DFT results

orthorhombic NaOH, uniaxial strain ∥ [010]: -3%
functional: DFT (PBE)
V/N: 11 Å³ per atom
experimental value: unstrained NaOH (P21/m): volume = 10.98 Å³/atom (diffraction)

GeSiCSn (R3m)
functional: DFT (PBE)
near-Fermi-level density of states (DOS, window half-width ≈ 0.2 eV): 0.048 states/eV per atom

chalcopyrite MgSiP$_{2}$ (I$\bar{4}$2d)
functional: DFT (PBE)
formation energy from the elements: -0.4 eV per atom

TaWC$_{2}$ (R$\bar{3}$m), uniaxial strain ∥ [1$\bar{1}$00]: -1.2%
functional: DFT (PBE)
a: 3.109 Å
c-axis lattice parameter: 15.37 Å
density ρ: 14.95 g/cm3
⟨d$_{NN}$⟩: 2.199 Å
shortest Ta–neighbor distance in the first coordination shell: 2.214 Å
longest center-to-vertex distance in the Ta coordination polyhedron: 2.225 Å

Hg2AsBr (P3m1)
functional: PET-MAD-S 1.6 (machine-learned potential)
VRH shear modulus G: 7.47 GPa
Hill-averaged Young's modulus: 20.79 GPa
single-crystal elastic constant C11: 57.11 GPa
single-crystal elastic constant C12: 40.00 GPa
single-crystal elastic constant C13: 14.45 GPa
single-crystal elastic constant C33: 45.50 GPa

MgCdZnO$_{3}$ (Cm), +3% strain along the [001] axis, no transverse cell relaxation
functional: HSE06@PBE
calculated direct band gap: 2.332 eV

TaNbO$_{5}$ (Pmc2$_{1}$), under biaxial strain of +1.5% in the (010) plane
functional: RPBE
electron effective mass m*: 0.78 m_e

SnPtTe$_{4}$ (P2/m), uniaxial strain ∥ [010]: +2%
functional: PBE+D3(BJ)
V/N: 27 Å³ per atom

CaPbF$_{4}$ (P4/mmm)
functional: PET-MAD-S 1.6 (machine-learned potential)
remark: without LO-TO splitting
top zone-centre optical mode: 359 1/cm

Mg2MnZnO4 (P4mm)
functional: SevenNet-l3i5 (machine-learned potential)
remark: not the ground state
bulk modulus K: 134 GPa

CaSO$_{4}$ (Pmn2$_{1}$)
functional: PW91
calculated VBM–CBM gap: 6.0 eV

ZrSiO$_{4}$ (P$\bar{6}$m2)
functional: DFT (PBE)
V/N: 24 Å³ per atom
experimental value: ZrSiO4 (I41/amd): volume = 10.86 Å³/atom (diffraction)

ordered Hg$_{0.5}$Zn$_{0.5}$S (P3m1)
functional: DFT (PBEsol)
a: 3.948 Å
c-axis lattice parameter: 6.579 Å
density ρ: 6.172 g/cm3
⟨d$_{NN}$⟩: 2.378 Å

SrSc$_{2}$SnO$_{6}$ (R32), at 8 GPa
functional: DFT (PBE)
V/N: 13 Å³ per atom

Cd$_{2}$ZnS$_{3}$ (Imm2)
functional: DFT (PBE)
electron effective mass m*: 0.13 m_e

HfTe$_{2}$ (P$\bar{3}$m1)
functional: r²SCAN+rVV10
lowest zone-centre optic mode frequency (negative when imaginary): 93.49 1/cm

AgAl$_{3}$ (P4/mmm), at the lattice parameters of CoAl$_{3}$
functional: DFT (PBE)
⟨d$_{NN}$⟩: 2.703 Å
mean distance between the silver site and the 12 closest atoms: 2.719 Å

InGa5P5As (P3m1), -1% uniaxial strain along [0001]
functional: HSE06@PBE
calculated direct band gap: 1.564 eV

Ir$_{5}$B$_{4}$ (P6$_{3}$/mmc)
functional: RPBE
near-Fermi-level density of states (DOS, window half-width ≈ 0.4 eV): 0.396 states/eV per atom

Pb2NBr (R-3m), on the lattice of Pb2NI
functional: r²SCAN+rVV10
near-Fermi-level density of states (DOS, window half-width ≈ 0.2 eV): 0.092 states/eV per atom

Ti$_{3}$C$_{2}$Si MAX phase, under biaxial strain of +1.5% in the (11$\bar{2}$0) plane
functional: DFT (PBE)
V/N: 12 Å³ per atom
experimental value: unstrained Ti3C2Si (P63/mmc): volume = 11.96 Å³/atom (diffraction)

ordered KAgSe$_{0.5}$Te$_{0.5}$ (P4mm), uniaxial strain ∥ [001]: +1.6%
functional: DFT (PBEsol)
a: 4.565 Å
c-axis lattice parameter: 7.894 Å
density ρ: 5.053 g/cm3
⟨d$_{NN}$⟩: 3.000 Å
shortest Ag–neighbor distance in the first coordination shell: 2.800 Å
longest center-to-vertex distance in the Ag coordination polyhedron: 2.853 Å

Sb2S3, sheet, -0.5% biaxial strain in its plane
functional: DFT (PBEsol)
lowest zone-centre optic mode frequency (negative when imaginary): 56.31 1/cm

ordered GeS$_{0.25}$Se$_{0.25}$Te$_{0.5}$ (P1)
functional: DFT-LDA
remark: doubtful: it includes the strain energy of another functional's geometry
total energy with respect to the Pm configuration with 33% unlike-atom pairs: 4.112 meV per atom